First-principles data

r²SCAN+U predicts that red bronze KMo$_3$O$_9$ has an average volume per atom of 14 Å3/atom. As measured, KMo3O9 (C2/m) has a volume of 13.59 Å³/atom (diffraction). HSE06 gives spinel Si$_3$N$_4$ an average volume per atom of 8 Å3/atom. Experimentally, Si3N4 (P63/m) has a volume of 10.39 Å³/atom (200 K, diffraction). r²SCAN+D4 gives AgBiP$_2$Se$_6$ (space group R$\bar{3}$) an average volume per atom of 26 Å3/atom. When it is measured, the volume is 25.30 Å³/atom (293 K, diffraction). r²SCAN0 predicts that rutile TiO$_2$ (space group P4$_2$/mnm) has an average volume per atom of 10 Å3/atom. Experimentally, it has a volume of 10.39 Å³/atom (300 K, diffraction). HSE06 predicts that CsCl-type YCu has an average volume per atom of 21 Å3/atom. vdW-DF3-opt2 predicts that PtSe2 (space group P-3m1) has an average volume per atom of 20 Å3/atom. In the lab, it shows a volume of 20.18 Å³/atom (diffraction). HSE06 gives BiCu$_3$O$_2$(SeO$_3$)$_2$Cl francisite an average volume per atom of 15 Å3/atom. As measured, it has a volume of 14.73 Å³/atom (diffraction). SCAN gives orthorhombic Ag$_8$SnSe$_6$ (remark: it relaxed far from the starting structure) an average volume per atom of 23 Å3/atom. Measurements on Ag8SnSe6 (Pmn21) find a volume of 22.80 Å³/atom (diffraction). r²SCAN predicts that dhcp La (space group P6$_3$/mmc) has an average volume per atom of 37 Å3/atom. When La (P63/mmc) is measured, the volume is 37.42 Å³/atom (diffraction). PBE0 gives half-Heusler TiNiSn an average volume per atom of 17 Å3/atom. Experiment gives TiNiSn (F-43m) a volume of 17.47 Å³/atom (diffraction). vdW-DF2 predicts that NiO (space group Fm$\bar{3}$m) has an average volume per atom of 10 Å3/atom. Experimentally, it has a volume of 9.12 Å³/atom (diffraction). BEEF-vdW predicts that TiFe (space group Pm-3m) has an average volume per atom of 13 Å3/atom. Experiment gives it a volume of 13.18 Å³/atom (diffraction). r²SCAN predicts that fluorite-type LaH2 (space group Fm-3m) has an average volume per atom of 15 Å3/atom. In experiments on it, the volume is 15.00 Å³/atom (diffraction). LAK predicts that Eu2O2(SO4) (space group C2/c) has an average volume per atom of 13 Å3/atom. When it is measured, the volume is 12.36 Å³/atom (diffraction). optB86b-vdW predicts that C15 ScAl$_2$ has an average volume per atom of 18 Å3/atom. B3LYP gives Hf2InC MAX phase (space group P63/mmc) an average volume per atom of 18 Å3/atom. r²SCAN, at 300 K with vibrations gives CrAs (space group Pnma) an average volume per atom of 17 Å3/atom. Experimentally, CrAs (Pnma) has a volume of 15.57 Å³/atom (diffraction). r²SCAN gives hexagonal Laves phase CaMg$_2$ an average volume per atom of 28 Å3/atom. In the lab, it shows a volume of 28.62 Å³/atom (diffraction). r²SCANh predicts that Nb$_3$Se$_5$Cl$_7$ (space group P2$_1$/m) has an average volume per atom of 27 Å3/atom. When it is measured, the volume is 24.81 Å³/atom (diffraction). r²SCAN0 predicts that MoPt2-type VPt$_2$ has an average volume per atom of 15 Å3/atom. When it is measured, the volume is 14.39 Å³/atom (diffraction). GGA-PBEsol predicts that chalcopyrite ZnGeP2 (space group I-42d) has an average volume per atom of 20 Å3/atom. As measured, it has a volume of 20.05 Å³/atom (diffraction). r²SCAN0 gives Cu3PS4 (space group Pmn21) an average volume per atom of 17 Å3/atom. Measurements on it find a volume of 17.52 Å³/atom (diffraction). PBE0 gives CrS (space group C2/c) an average volume per atom of 17 Å3/atom. Measurements on CrS (P63/mmc) find a volume of 14.81 Å³/atom (diffraction). BLYP predicts that B2 ScAg has an average volume per atom of 21 Å3/atom. Experimentally, it has a volume of 19.86 Å³/atom (diffraction).